Simulation summary

formula, symmetry, functional, volume [Å³ per atom], expt.
KPb2F5, I4/mcm, DFT (PBE), 19.4, -
ZnPdF6, R-3, DFT (r2SCAN), 12.1, volume 12.10 Å³/atom (diffraction)
GdMnO4, "I4_1/amd, #141", r2SCAN+U, 13.5, -
CuAlCl4, I-4, r2SCAN+rVV10, 23.3, "CuAlCl4 (Pna21): volume 25.06 Å³/atom (293 K, diffraction)"
LiScGe, "P6_3mc, #186", DFT (r2SCAN), 17.1, -
Mg3Ta2B10, "P6/mmm, #191", DFT (PBE), 9.5, -
Ba(OH)2·H2O, "Cm, #8", r2SCAN+rVV10, 10.6, -
CsTlF4, "P4/mmm, #123", DFT (PBE), 22.9, -
CaMgB4O8, "C2, #5", DFT (r2SCAN), 10.3, -
high-temperature BaGeO3, -, hybrid DFT (HSE06), 17.2, -
Li6Pr2BC, C2/m, r2SCAN+rVV10, 21.8, -
Ba2CoO3, "P4/nmm, #129", DFT (r2SCAN), 17.1, -